DFT results

We ran r2SCAN on TaSi5C6 (P3m1, No. 156) and found that its lattice constant a is 3.119 Å, its lattice constant c is 15.64 Å, its crystallographic density D_x is 4.957 g/cm³, its average nearest-neighbour interatomic distance is 1.908 Å, its d_min(Si–first shell) is 1.883 Å and its longest Si–neighbour distance in the first coordination sphere is 1.918 Å.
We ran PBE on Hf3NbO8 (I-42m, No. 121) (-1% uniaxial strain along [001]) and found that its lattice constant a is 5.089 Å, its lattice constant c is 10.32 Å, its crystallographic density D_x is 9.395 g/cm³, its average nearest-neighbour interatomic distance is 2.045 Å, its d_min(Nb–first shell) is 1.994 Å and its longest Nb–neighbour distance in the first coordination sphere is 1.994 Å.
When CaPt5 (P6/mmm, No. 191) is calculated with PBE, the V/N is 19 Å³ per atom.
We ran PBE on LaAlO3 (P3m1, No. 156) and found that its V/N is 14 Å³ per atom. Experiment gives LaAlO3 (Pm-3m) a volume of 11.11 Å³/atom (diffraction).
When Pb6SeTe5 (P2/m, No. 10) is calculated with GLLB-SC (remark: doubtful), the effective mass of electrons is 0.15 mₑ.
We ran PBEsol on Sc4AlGaN6 (C2/m, No. 12) (+0.8% biaxial strain in the (001) plane) and found that its V/N is 11 Å³ per atom.
We ran PW91 on Sn (I4/mmm, No. 139) (remark: doubtful) and found that its G_H is 15.93 GPa, its aggregate Young's modulus Y (VRH) is 41.28 GPa, its elastic tensor component C11 is 51.93 GPa, its elastic tensor component C12 is 24.74 GPa, its elastic tensor component C13 is 21.14 GPa and its elastic tensor component C33 is 66.32 GPa. Experiment gives Sn (I41/amd) a shear modulus of 18.4 GPa (cast). Experiment gives Sn (body-centred tetragonal, I41/amd) a Young's modulus of 55 GPa.
When ZrNb2 (Fd-3m) is calculated with r2SCAN, the V/N is 20 Å³ per atom.
We ran PBE on L12 Pd3Au (Pm-3m, No. 221) and found that its lattice constant a is 3.995 Å, its crystallographic density D_x is 13.45 g/cm³, its average nearest-neighbour interatomic distance is 2.825 Å, its d_min(Pd–first shell) is 2.825 Å and its longest Pd–neighbour distance in the first coordination sphere is 2.825 Å.
When 1T-TaS2 (P-3m1) is calculated with PBE+D3(BJ), the average DOS within approximately ±0.2 eV of the Fermi level is 0.466 states/eV per atom and the Fermi-surface average of v_F is 5.587 10⁵ m/s.
We ran PBEsol on TiRu2Al (P4/mmm) (+3% uniaxial strain along [001]) and found that its mean transverse normal strain is -0.783 %.
When ordered In0.75Al0.25P (Amm2, No. 38) (-1% uniaxial strain along [010]) is calculated with PBE, the directional harmonic mean hole mass ⟨1/m_h*⟩⁻¹ is 0.190 mₑ, the energy relative to the unstrained structure is 0.736 meV atom⁻¹ and the uniaxial stress σ (positive in tension) is -0.936 GPa.
When HfWO5 (Pmm2) is calculated with r2SCAN, the theoretical smallest direct gap is 0.380 eV.
We ran LDA on MgCdZn4O6 (Cm) and found that its theoretical energy band gap is 0.6 eV.
When BePdF6 (R-3) (-3.6% biaxial strain in the (0001) plane, other dimensions held) is calculated with PBE (remark: doubtful), the effective mass of electrons is 3.22 mₑ.
When Ba2YTaO6 (Fm-3m, No. 225) (+2% uniaxial strain along [110]) is calculated with r2SCAN, the theoretical smallest direct gap is 3.799 eV. Measurements on unstrained Ba2YTaO6 (Fm-3m) find a band gap of 4.6 eV (powder, diffuse reflectance).
When BaAg2O2 (I41/amd, No. 141) (+1% biaxial strain in the (110) plane) is calculated with PBEsol, the energy relative to the unstrained structure is 1.182 meV atom⁻¹ and the avg. in-plane stress (+ = tension) is 1.107 GPa.
We ran GW (G₀W₀@PBE) on KF (Fm-3m, No. 225) and found that its theoretical smallest direct gap is 9.888 eV. In the lab, KF (Fm-3m) shows a band gap of 10.7 eV (rocksalt).
We ran SevenNet-l3i5 (machine-learned potential) on ordered Zr0.25Ti0.75O2 (P1, No. 1) (-0.5% biaxial strain in the (001) plane) and found that its V/N is 13 Å³ per atom.
When tetragonal SrRuO3 (I4/mcm, No. 140) is calculated with PBEsol, the lattice constant a is 5.481 Å, the lattice constant c is 7.905 Å, the crystallographic density D_x is 6.619 g/cm³, the average nearest-neighbour interatomic distance is 2.084 Å and the minimum distance from Ru to any other atom is 1.972 Å. In the lab, SrRuO3 (orthorhombic perovskite, Pnma) shows a density of 6518 kg/m³, or 6.518 g/cm³.
When LiCa2ReO6 (Fm-3m, No. 225) is calculated with PBEsol, the VRH Poisson's ratio is 0.273, the longitudinal sound velocity v_l (polycrystalline) is 5.884 km/s, the isotropic aggregate V_S is 3.287 km/s and the elastic-constant Debye temperature T_D is 488.1 K.
We ran r2SCAN on hcp Ag (P63/mmc, No. 194) (-2.4% biaxial strain in the (0001) plane) and found that its minimum optical phonon frequency ω_min at the Γ point (imaginary modes negative) is 61.34 cm^-1.
We ran LDA on WMoSTe3 (P3m1, No. 156) (-1.2% uniaxial strain along [1-100]) and found that its theoretical energy band gap is 0.2 eV.
When GaAl2As3 (P3m1, No. 156) (+1.2% biaxial strain in the (0001) plane) is calculated with r2SCAN, the theoretical energy band gap is 1.3 eV.
We ran GLLB-SC on pyrite-type RuS2 (Pa-3, No. 205) (at 9 GPa) and found that its theoretical smallest direct gap is 2.147 eV. In experiments on RuS2 (Pa-3) at ambient pressure, the smallest direct gap is 1.85 eV.
We ran LDA on Sr2ScTaO6 (P4/mmm, No. 123) and found that its V/N is 13 Å³ per atom.
We ran PBEsol on MnPt6Si (P4/mmm, No. 123) (remark: not the ground state; doubtful) and found that its maximum site-projected spin moment is 3.783 μB.
When rhombohedral Sb (R-3m) (+2% biaxial strain in the (0001) plane, other dimensions held) is calculated with PBE (remark: without LO-TO splitting), the ω_max(Γ) is 143 cm^-1. In the lab, unstrained Sb (A7 (Sb-I), R-3m) shows a highest zone-centre phonon of 149.8 cm⁻¹ (300 K, Raman spectroscopy).
When MgZn2O3 (R3, No. 146) (at 10 GPa) is calculated with PBEsol, the lattice constant a is 5.528 Å, the lattice constant c is 15.13 Å, the crystallographic density D_x is 5.053 g/cm³, the average nearest-neighbour interatomic distance is 1.929 Å, the d_min(Mg–first shell) is 1.920 Å and the longest Mg–neighbour distance in the first coordination sphere is 1.941 Å.
When MnCoNi2 (Pmm2, No. 25) (-3% biaxial strain in the (001) plane) is calculated with PBEsol (remark: doubtful), the energy relative to the unstrained structure is 18.52 meV atom⁻¹.
When ordered Zr0.5Ti0.5S2 (P-3m1, No. 164) (+2.4% biaxial strain in the (0001) plane, other dimensions held) is calculated with LDA+SOC (remark: doubtful: the gap is so narrow that the bands may be crossed or inverted), the theoretical smallest direct gap is 0.134 eV.
When TiSi2O6 (C222, No. 21) (on the lattice of GeSi2O6) is calculated with HSE06, the theoretical energy band gap is 6.4 eV.